Task: estimate the PET-OMat-S (machine-learned potential) result for orthorhombic GeMoTi (Pnma).
Answer: volume 16 Å³/atom

Task: estimate the PET-OMAD-S (machine-learned potential) result for tetragonal Sb₄Sc₅Se (I4/m) (+1.5% uniaxial strain along [100]).
Answer: volume 24 Å³/atom

Q: What does EAM (force field) give for monoclinic Co₂Cu₅Ni₅ (C2/m)?
A: The volume is 11 Å³/atom.

Q: What does r²SCAN give for cubic CrIr₇ (Fm-3m) (remark: doubtful)?
A: The volume is 14 Å³/atom.

Task: estimate the r2SCAN+rVV10+SOC result for tetragonal K₂O₄U (I4/mmm) (+1% biaxial strain in the (100) plane).
Answer: volume 18 Å³/atom
In experiments on unstrained K2O4U (I4/mmm), the volume is 17.62 Å³/atom (diffraction).

Task: estimate the PBEsol result for tetragonal Al₄Ni₃Ru₂W (P4mm).
Answer: volume 13 Å³/atom

Q: What does PBEsol give for orthorhombic BeP₄Si₂Zn (Fmm2)?
A: The volume is 17 Å³/atom.

Task: estimate the rev-vdW-DF2 result for trigonal Hf₂SSe₅Sn (P3m1) (+1% biaxial strain in the (0001) plane).
Answer: volume 25 Å³/atom

Q: What does PET-MAD-S 1.6+D3(BJ) (machine-learned potential) give for chalcopyrite AgInSe₂?
A: The volume is 27 Å³/atom.
Measurements on AgInSe2 (I-42d) find a volume of 27.00 Å³/atom (diffraction).

Task: estimate the PET-MAD-S 1.6+D3(BJ) (machine-learned potential) result for hexagonal MgPbSSe (P-6m2).
Answer: volume 23 Å³/atom

Q: What does PBEsol give for rhombohedral AgInSSe (R3m)?
A: The volume is 20 Å³/atom.

Task: estimate the HSE06 result for monoclinic Au₆HfMn (C2/m) (+2.4% uniaxial strain along [010]).
Answer: volume 18 Å³/atom

Q: What does LDA give for hexagonal LiO₂Ta (P6₃/mmc)?
A: The volume is 9 Å³/atom.

Q: What does MACE-MPA-0+D3(BJ) (machine-learned potential) give for InSeCl7 (P1) (at 1 GPa)?
A: The volume is 27 Å³/atom.

Task: estimate the PBEsol result for orthorhombic Al₂Lu₃NY₃ (Fmm2).
Answer: volume 23 Å³/atom

Q: What does rMS-RPBEl give for cubic AlMoNb₂ (Fm-3m)?
A: The volume is 17 Å³/atom.

Task: estimate the r²SCAN result for cubic Co₇Sn (Fm-3m).
Answer: volume 12 Å³/atom

Q: What does r²SCAN give for monoclinic Ge₄Ni₃Pt (Pm) (+1.5% uniaxial strain along [010])?
A: The volume is 14 Å³/atom.

Q: What does PET-OMat-S+D3(BJ) (machine-learned potential) give for triclinic C₆H₄F₈N₂O₆ (P-1)?
A: The volume is 11 Å³/atom.
Experiment gives C6H4F8N2O6 (P-1) a volume of 11.69 Å³/atom (293 K, diffraction).

Q: What does PBEsol give for trigonal CsF₆HgLi (P-31c)?
A: The volume is 19 Å³/atom.

Task: estimate the SevenNet-0 (machine-learned potential) result for monoclinic Cu₂O₁₀P₂U (C2/m) (+3% biaxial strain in the (010) plane).
Answer: volume 14 Å³/atom

Task: estimate the vdW-DF2 result for tetragonal FNS (P-42₁c) (at 3 GPa).
Answer: volume 13 Å³/atom

Q: What does r2SCAN+rVV10 give for trigonal Nb₂O₉Pb₃Sn (P-3m1)?
A: The volume is 13 Å³/atom.

Task: estimate the r²SCAN result for Pb2TiO4 (I4/mmm) (at 12 GPa).
Answer: volume 13 Å³/atom